formula  symmetry  system  lab value  theory  remark  result
RbCuTiN2  P-4m2  -0.8% biaxial strain in the (110) plane  -  PBE  -  calculated Eg 0.97 eV
LaBiSc2O6  I-42m  -  -  PBEsol  doubtful  hole eff. mass (directional harmonic avg.) 1.232 m_e
CaFeCO2  P4/mmm  -  -  LAK  -  DOS within ~0.2 eV of EF 0.187 states/eV per atom; spin polarisation of the electronic states near the Fermi level 38.22 %; highest spin moment of any atom 3.039 μB
Cs4SnS4  P-43m  -  -  PET-MAD-S 1.6 (machine-learned potential)  -  longitudinal sound speed in the polycrystalline material 2.679 km/s; transverse acoustic velocity vT in polycrystalline form 1.546 km/s; Debye temperature from elastic constants 151.5 K
KI  Fm-3m  -1.5% uniaxial strain along [110]  unstrained KI (Fm-3m): volume = 44.09 Å³/atom (diffraction)  PBEsol+D3(BJ)  -  V/N 39.8 A^3/atom
ZrV2SSe5  P3m1  -3.6% biaxial strain in the (0001) plane, other dimensions held  -  LDA  -  net magnetic moment μ 0.04 μB/atom
LuPtSn  P-62m  -  -  rSCAN  -  calculated Eg 0.00 eV
Ba2SrSn3O9  P-3m1  -  -  rigid-ion Morse (force field)  without LO-TO splitting  highest optical phonon frequency at Γ 808 cm^-1
zinc-blende Si0.5Ge0.5  -  -1.5% biaxial strain in the (001) plane  -  PBEsol  -  V/N 20.8 A^3/atom
KPdIn  F-43m  at 4.5 GPa  -  LDA  -  DOS within ~0.2 eV of EF 0.497 states/eV per atom
CsCl-type NiMn  -  at 1.5 GPa  NiMn (L1_0, P4/mmm) at ambient pressure: band gap = 0 eV (a metal, no gap)  PBEsol  -  calculated Eg 0.00 eV
tetragonal Bi2Pd  -  -3.6% uniaxial strain along [110]  -  LDA  -  DOS within ~0.2 eV of EF 0.398 states/eV per atom; average Fermi velocity 9.128 10⁵ m/s; uniaxial stress (+ tensile, − compressive) -2.083 GPa
wurtzite ZnO  P63mc  -  band gap = 3.35 eV (wurtzite, 300 K, direct)  GW (G0W0 from PBE)  -  calculated smallest direct gap 1.942 eV
ordered K0.5Li0.5TaS3  R3  -  -  PBEsol  -  effective mass of electrons 0.46 m_e
zinc-blende VN  F-43m  -  -  TPSS  -  DOS within ~0.2 eV of EF 1.148 states/eV per atom; average Fermi velocity 2.306 10⁵ m/s; spin polarisation of the electronic states near the Fermi level 64.85 %; highest spin moment of any atom 0.954 μB; total energy with respect to the NaCl-type structure 228.4 meV per atom
ordered In0.5Ga0.25Al0.25P  R3m  -  -  PBEsol  -  hole eff. mass (directional harmonic avg.) 0.215 m_e
PtPdNi2Si4  Pm  -1.2% biaxial strain in the (010) plane  -  PBE  -  V/N 13.7 A^3/atom
Ta2Nb4AsP5  Cm  -1% uniaxial strain along [010]  -  r²SCAN  -  strain-induced change in total energy 1.355 meV per atom; uniaxial stress (+ tensile, − compressive) -2.503 GPa
NiMg  Pm-3m  -  -  PET-MAD-S 1.6 (machine-learned potential)  -  V/N 13.6 A^3/atom
NaLaHf2O6  Fm-3m  -  -  PBE  -  V/N 13.9 A^3/atom
WMo3N4  P-3m1  -  -  PBE  -  cell length a 2.857 Å; cell length c 11.46 Å; mass per unit volume 10.82 g cm⁻³; mean nearest-neighbour distance 2.169 Å; shortest bond length from N to its first coordination sphere 2.148 Å; maximum first-shell N–neighbour separation r_max 2.213 Å
Bi2Se3  -  two-dimensional crystal, +3% biaxial strain in its plane  -  HSE06  -  ionisation energy 6.56 eV
Cu2FeF5  C2/c  -  -  PBE+U  -  highest spin moment of any atom 3.790 μB
ScGe  Cmcm  -  -  r²SCAN  -  calculated Eg 0.00 eV